DFT results

compound; space group; case; observed; functional; remark; result
GeMoO2; R-3m; -3% uniaxial strain along [11-20], other dimensions held; -; HSE12s; -; calculated band gap 0.00 eV
Ga2Ge2Se5; R3m; -; -; r²SCAN+rVV10; -; lowest optical phonon at the zone centre (negative if imaginary) -44.75 cm⁻¹
MoNNb; P4/nmm; -; -; GGA-PBEsol; -; volume 12.2 Å³/atom
Br3CdCl3KSb; P1; -; -; LDA; doubtful: it relaxed to a cell whose proportions differ from the given one's by over 8%; volume 29.1 Å³/atom
MgNbTi; Imm2; -; -; r²SCAN+SOC; -; "density of states within about 0.2 eV of the Fermi level 0.613 states/eV per atom; mean Fermi velocity 3.735 10⁵ m/s"
Al2CO; P-4m2; +1% biaxial strain in the (001) plane; -; r²SCAN; -; volume 11.1 Å³/atom
Ga4Se3S; P63mc; -1.2% biaxial strain in the (0001) plane; unstrained Ga4Se3S (alloy, P-6m2): highest zone-centre phonon 324.9 cm⁻¹ (300 K, Raman scattering); r²SCAN+D3(BJ); without LO-TO splitting; top optical phonon 342 cm-1
Hf3Te2; I4/mmm; +0.75% biaxial strain in the (001) plane; -; HSE06+D3(BJ); without LO-TO splitting; top optical phonon 181 cm-1
Al3Ge3Ni4W2; I4/mmm; -; -; r²SCAN+rVV10; -; energy of formation -0.09 eV/atom
In2Ga3As2Sb3; R3m; -0.5% biaxial strain in the (10-10) plane; -; GGA-PBEsol; without LO-TO splitting; top optical phonon 247 cm-1
In3AlNP3; Cm; +3.6% shear strain between [001] and [010]; -; r²SCAN; without LO-TO splitting; top optical phonon 494 cm-1
BrCN; Pmmn; at 8 GPa; -; LDA; -; lowest optical phonon at the zone centre (negative if imaginary) 109.3 cm⁻¹
Cu2MnS2Se2Ti; Fmm2; -; -; r²SCAN+rVV10; "not the ground state; doubtful"; mean electron mass 0.79 m_e
BaSe4W; I4_1/amd; -; -; r²SCAN; doubtful; static permittivity 9.7
Al3Ga2N4P; Imm2; -; -; HSE; -; "shear modulus (Hill average) 100.8 GPa; Young's modulus (Hill average) 252.2 GPa; highest zone-centre vibration of the computed cell 757.1 cm⁻¹; energy of mixing from Al5N4P and Ga5N4P in the Imm2 structure -7.672 meV/atom; Poisson's ratio (Hill average) 0.252; Vickers hardness (empirical estimate) 15.21 GPa"
AgInSn; Pmc2_1; -; -; GGA-PBEsol; -; "electron-phonon coupling constant λ 0.717; electrons' mean free path at 300 K 6.756 nm"